Calculations on BiSBr [P21/m, monoclinic] (-1.6% biaxial strain in the (100) plane) with evGW@r2SCAN yield a calculated energy band gap of 2.65 eV. Experiment gives unstrained BiSBr (Pnma) an optical gap of 1.96 eV (optical absorption). With optB88-vdW, we obtain for Ca3AuN [Pm-3m, cubic] a mean atomic volume of 22.0 Å^3/atom. Experiment gives it a volume of 22.42 Å³/atom (diffraction). Calculations on ZrPb3O8 [C222, orthorhombic] with revTPSS (remark: doubtful: it includes the strain energy of another functional's geometry) yield an E_f of -1.46 eV/atom. With LDA, we obtain for Ca2RuH6 [Fm-3m, cubic] (on the lattice of Sr2RuH6) a calculated min. direct gap of 2.197 eV. Calculations on La5C [R-3m, rhombohedral] with HSE06+D3(BJ) yield a calculated energy band gap of 0.00 eV. With LDA, we obtain for Mn3BiI3 [Pm, monoclinic] (remark: not the ground state) a net magnetic moment μ of 2.01 μ_B/atom. Calculations on Lu2ZnTiO6 [R-3] with LDA yield a directionally averaged hole effective mass (harmonic mean) of 1.004 m_0. With GGA-PBEsol, we obtain for HfMnPtRh [F-43m, cubic] a min. optical phonon freq. at Γ (imag. as negative) of 100.5 1/cm.